Simulation summary

RPBE predicts that NiCu2Zn (space group P4/mmm, No. 123) ((001)-plane biaxial strain: -1%) has a volume of 12 Å³ per atom. When unstrained NiCu2Zn (P4/mmm) is measured, the volume is 12.01 Å³/atom (diffraction). PBEsol gives TiTa2C3 (space group Cmcm, No. 63) a volume of 11 Å³ per atom.